First-principles data

Q: What does mBEEF give for the (11-20) face of CsRbSe4Y2 (space group #187) (8.4 Å film)?
A: The VBM depth below vacuum is 4.67 eV.

Task: estimate the MS0 result for the point defect Ca_Mo in As2Mo (space group #12) (1 in 12) (remark: doubtful: it includes the strain energy of another functional's geometry).
Answer: substitution energy 0.99 eV

Task: estimate the r2SCAN result for the neutral point defect Hf_Cu (site 4 of 4) in Cu8HfIn3 (space group #156) (36-atom cell, from the pure elements).
Answer: formation enthalpy 1.27 eV

Task: estimate the SG4 result for the neutral point defect Vac_Cu (next to 9 Cu and 3 Ge) in Cu5Ge (space group #155) (24-atom cell, Cu-rich) (remark: doubtful: it includes the strain energy of another functional's geometry).
Answer: formation enthalpy 0.83 eV

Q: What does PBE0-1/3 give for Hf3Se8Zr (space group #166)?
A: The theoretical VBM–CBM gap is 2.14 eV.

Task: estimate the rev-vdW-DF2 result for Bi6S5SeTe3 (space group #8).
Answer: formation energy per atom -0.39 eV/atom

Q: What does HSE06 give for the (10-10) face of PbPdYb (space group #189) (13.5 Å film) (remark: doubtful)?
A: The density of states within about 0.2 eV of the Fermi energy is 0.415 states/eV per atom.

Q: What does MS-PBEl give for the neutral point defect Vac_La in HfLaP2 (space group #166) (28-atom cell)?
A: The density of states within about 0.4 eV of the Fermi energy is 0.291 states/eV per atom.

Task: estimate the rev-vdW-DF2 result for NbTe2Se (space group Pm).
Answer: volume 25.6 Å³/atom

Q: What does HSE06 give for the (11-20) face of F6SrZn2 (space group #162) (5.3 Å film)?
A: The VBM depth below vacuum is 9.54 eV.

Q: What does AM05 give for BaSrNiMoO6 (space group F-43m)?
A: The formation energy per atom is -2.29 eV/atom.

Task: estimate the HSE06 result for the point defect Sb_Se in CoK5O2Se (space group #123) (1 in 4) (remark: doubtful: it includes the strain energy of another functional's geometry).
Answer: substitution energy 2.90 eV

Q: What does r2SCAN+rVV10 give for the point defect Mo_Ca in CaGa4O7 (space group #15) (1 in 4)?
A: The theoretical widest band gap in the vicinity of the Fermi level is 2.296 eV and the theoretical HOMO-LUMO energy gap ΔEHL is 0.000 eV.

Q: What does PBEsol give for W substituting for Hf in HfFe4Al (space group F-43m) (1 in 4)?
A: The density of states within about 0.4 eV of the Fermi energy is 0.855 states/eV per atom, the spin polarization around the Fermi energy is -1.29 %, the total magnetization of the cell is 23.79 Bohr magnetons and the maximum spin magnetic moment on a single atom is 1.719 Bohr magnetons.

Task: estimate the r2SCAN+D3(BJ) result for the (110) face of HfS (space group #109) (17.9 Å film) (remark: doubtful: the gap is so narrow that the bands may be crossed or inverted).
Answer: theoretical VBM–CBM gap 0.11 eV

Task: estimate the PBEsol result for the point defect Mn_Ni in CoNiPd2 (space group #65) (1 in 8).
Answer: a 5.312 angstrom, b 7.243 angstrom, c 2.650 angstrom, mean distance between the dopant and its 12 nearest neighbours 2.639 angstrom and per-atom volume change ΔV/V0 0.631 %

Task: estimate the SevenNet-0 (machine-learned potential) result for CoCu3Ni3 (space group #160) (remark: without LO-TO splitting).
Answer: highest Γ-point phonon frequency 270 cm-1

Task: estimate the OFR2 result for the point defect S_B (site 2 of 2) in rhombohedral B2Mo (1 in 16) (remark: doubtful: it includes the strain energy of another functional's geometry).
Answer: substitution energy 5.85 eV

Q: What does r2SCAN give for rock salt AsLa (space group #225)?
A: The volume is 29.8 Å³/atom.
Experimentally, it has a volume of 28.72 Å³/atom (diffraction).

Task: estimate the PBEsol result for Al4AuBa2Ga3 (space group #115).
Answer: density of states within about 0.4 eV of the Fermi energy 0.343 states/eV per atom

Task: estimate the r2SCAN result for the neutral point defect Vac_Ni (12-fold site) in BaGe2Ni3 (space group #194) (36-atom cell).
Answer: density of states within about 0.4 eV of the Fermi energy 0.579 states/eV per atom

Task: estimate the OFR2 result for the neutral point defect Vac_Au in AuOSc3 (space group #140) (30-atom cell).
Answer: density of states within about 0.4 eV of the Fermi energy 0.544 states/eV per atom

Q: What does PBEsol give for La5CoIn (space group P4/mmm)?
A: The density of states within about 0.4 eV of the Fermi energy is 1.164 states/eV per atom.

Q: What does PBEsol give for the (101) surface of W2Cr (space group I4/mmm) (11.6 Å film)?
A: The specific surface energy is 4.02 J/m^2.